Ga3Al3P5As (space group P2), neutral Ga-on-P antisite (site 1 of 3), 24-atom cell, from the pure elements | PBEsol (remark: doubtful) | formation energy: 2.59 eV
AlN (space group F-43m) | DD-r2SCANH | calculated widest gap near the Fermi level: 5.592 eV | calculated gap between filled and empty levels: 5.592 eV [expt.: band gap = 5.34 eV (zincblende)]
ZnSnPSb(010) slab (space group No. 9), 12.7 Å film | r2SCAN+SOC (remark: doubtful: it includes the strain energy of another functional's geometry) | surface energy: 0.62 J/m²
SrAgCrTe3 (space group P21/m), (001) surface, 9.4 Å film | BEEF-vdW (remark: doubtful: it includes the strain energy of another functional's geometry) | surface energy: 0.36 J/m²
InHS (space group No. 2), substitutional Cl on the S site (Cl_S), 1 in 8 | r2SCAN+D3(BJ) | substitution energy: 0.76 eV
CaMgCu (space group No. 57), neutral Ar interstitial (Arᵢ), 24-atom cell, from the pure elements | PET-OMat-S (machine-learned potential) | formation energy: 1.83 eV
KGdTe₂ (space group No. 166) | PBEsol | lattice constant a: 4.462 Å | lattice constant c: 24.27 Å | density: 5.376 g/cm³ | mean distance to the nearest neighbour: 3.188 Å | shortest distance between two atoms: 3.092 Å [expt.: a = 4.497 Å (single crystal, single-crystal X-ray diffraction)]
face-centered cubic Pd, substitutional Re (Re_Pd), 6.25% Re | HSE06 | density of states within about 0.4 eV of the Fermi level: 0.898 states/eV per atom